crystal, space group, method, remark, volume [Å³ per atom], experiment
Na₂TaNbO₆, "P4/m, no. 83", GGA-PBE, -, 12, -
Cd₃HgZn₄Se₈, "R3m, no. 160", GGA-PBE, -, 27, -
PtCuAl₄, "Cmme, no. 67", EAM (force field), doubtful: it relaxed to a cell whose proportions differ from the given one's by over 8%, 16, -
SnPbGeSiO8, P2, SevenNet-l3i5 (machine-learned potential), -, 11, -
HfGeSi₄N₈, "R3m, no. 160", PET-OMAD-S (machine-learned potential), -, 9, -
AlN, "Fm3̄m, no. 225", r2SCAN+rVV10, -, 8, AlN (P63mc): volume = 10.43 Å³/atom (diffraction)
Ca3La3Cd2, R-3m, GGA-PBEsol, -, 31, -
BaSrZrTiO₆, "Pmm2, no. 25", MACE-MPA-0+D3(BJ) (machine-learned potential), -, 14, -
ordered Ga₀.₅Al₀.₅N, "P3m1, no. 156", PET-OMat-S+D3(BJ) (machine-learned potential), -, 11, -
Ce₃HfO₈, "Pm3̄m, no. 221", GGA-PBE, -, 13, -
ZrVC₂, "R3̄m, no. 166", r²SCAN, -, 11, -
ordered Al₀.₂₅Ga₀.₇₅Sb, "P4̄3m, no. 215", GGA-PBE, -, 30, -
LaB₁₂, "Fm3̄m, no. 225", PBE+D3, -, 8, -
AgBiS, Pnma, GGA-PBE, -, 29, -
Ni₃AgIn₈, "P422, no. 89", GGA-PBE, -, 20, -
RuNiGe4, R-3m, GGA-PBE, -, 17, -
SbVO₄, "P4/nbm, no. 125", GGA-PBEsol, -, 12, -
Y₃Ga₂InN₆, "Cm, no. 8", GGA-PBE, -, 13, -
ordered Na₂Se₀.₅S₂.₅, "Cm, no. 8", vdW-DF-cx, -, 21, -
ordered AlAs₀.₇₅P₀.₂₅, "P4̄3m, no. 215", PET-MAD-S 1.6+D3(BJ) (machine-learned potential), -, 22, -
Al₃SbAs₂, "Cmc2₁, no. 36", GGA-PBE, -, 26, -
BaGa₂As₂, "P2₁/c, no. 14", GGA-PBE, -, 27, "volume = 25.62 Å³/atom (200 K, diffraction)"
BiSbAs2O10, P-1, GGA-PBEsol, -, 15, -
LuYIr₆B₂C₂, "P6̄m2, no. 187", RPBE, -, 13, -
Sc₂InN₃, "P3̄m1, no. 164", PET-OMat-S+D3(BJ) (machine-learned potential), -, 12, -
Pt2Si3, P63/mmc, GGA-PBE, -, 16, -
HfZrGe2O8, I-4, revPBE, -, 11, -
GeSb₂Te₄, "R3̄m, no. 166", GGA-PBEsol, -, 29, -
Ni3Fe, I4/mmm, LDA, -, 10, Ni3Fe (Pm-3m): volume = 11.14 Å³/atom (diffraction)
K2BiSbTe4, C2/m, SevenNet-l3i5 (machine-learned potential), -, 37, -
TaMo₄, "Fmmm, no. 69", EAM (force field), -, 16, -
Sc₄ZrTi₂O₁₂, "R3̄, no. 148", rigid-ion Morse (force field), -, 11, -